{"formula": "Ge7Si5", "sg": "Cm", "case": "-2.4% biaxial strain in the (001) plane", "xc": "PET-OMat-S (machine-learned potential)", "volume [Å³ per atom]": 21.5}
{"formula": "ZnMgO2", "sg": "P-4m2", "case": "under biaxial strain of -2% in the (001) plane", "xc": "rigid-ion Morse (force field)", "volume [Å³ per atom]": 11.8}
{"formula": "SnC2O6", "sg": "C222", "xc": "SCAN", "calculated band gap [eV]": 2.62}
{"formula": "NiPt3GeSi3", "sg": "Pm", "xc": "DFT-PBEsol", "volume [Å³ per atom]": 14.5}
{"formula": "MoW2O9", "sg": "Cmmm", "case": "+3% uniaxial strain along [001], other dimensions held", "xc": "r²SCAN+rVV10", "energy relative to the unstrained cell [meV/atom]": 22.50, "uniaxial stress, positive in tension [GPa]": 15.38}
{"formula": "GaHgTe2", "sg": "R-3m", "xc": "DFT-PBEsol", "remark": "without LO-TO splitting", "top optical phonon [cm⁻¹]": 146}
{"formula": "Al4Ga4As7Sb", "sg": "Pm", "xc": "PET-OMAD-S (machine-learned potential)", "lowest optical phonon at the zone centre (negative if imaginary) [cm⁻¹]": 44.86}
{"formula": "Ge3N2P2", "sg": "P21/m", "xc": "PET-OMat-S (machine-learned potential)", "volume [Å³ per atom]": 17.3}
{"formula": "BiSbSeTe2", "case": "sheet, +3% uniaxial strain along a shortest lattice vector, other dimensions held", "xc": "DFT-PBE", "ionization potential [eV]": 5.21}
{"formula": "L12 MnNi3", "sg": "Pm-3m", "case": "-2.25% biaxial strain in the (001) plane, other dimensions held", "xc": "MEAM (force field)", "energy relative to the unstrained cell [meV/atom]": 14.55, "mean in-plane stress, positive in tension [GPa]": -9.709}
{"formula": "SnSi5C6", "sg": "P3m1", "case": "under biaxial strain of -1.6% in the (0001) plane", "xc": "PET-OMat-S (machine-learned potential)", "energy relative to the unstrained cell [meV/atom]": 8.966, "mean in-plane stress, positive in tension [GPa]": -8.058}
{"formula": "HfGeZrTiO8", "sg": "I-4", "case": "under biaxial strain of +1.6% in the (001) plane", "xc": "DFT-r2SCAN", "lattice constant a [Å]": 4.987, "lattice constant c [Å]": 10.35, "density [g/cm³]": 6.687, "mean distance to the nearest neighbour [Å]": 1.882, "shortest distance from Ti to its first shell of neighbours [Å]": 1.868, "longest distance from Ti to its first shell of neighbours [Å]": 1.868}
{"formula": "8H-SiC", "sg": "P63mc", "case": "under biaxial strain of +1.5% in the (0001) plane", "xc": "GFN1-xTB (tight binding)", "hole mass (harmonic mean over directions) [m_e]": 0.737, "energy relative to the unstrained cell [meV/atom]": 7.600, "mean in-plane stress, positive in tension [GPa]": 7.019, "observed": "unstrained SiC (4H, P63mc): hole mass = 1 m_e (density-of-states)"}
{"formula": "Zn2As2O7", "sg": "C2/m", "case": "under uniaxial strain of +1% in the [010] direction", "xc": "DFT-r2SCAN", "hole mass (harmonic mean over directions) [m_e]": 1.611, "energy relative to the unstrained cell [meV/atom]": 0.360, "uniaxial stress, positive in tension [GPa]": 1.019}
{"formula": "NbInO4", "sg": "P-4m2", "xc": "MACE-MPA-0 (machine-learned potential)", "volume [Å³ per atom]": 11.7, "observed": "NbInO4 (P2/c): volume = 11.96 Å³/atom (diffraction)"}
{"formula": "SnInAg6", "sg": "P4/mmm", "xc": "DFT-PBEsol", "density of states within about 0.2 eV of the Fermi level [states/eV per atom]": 0.259}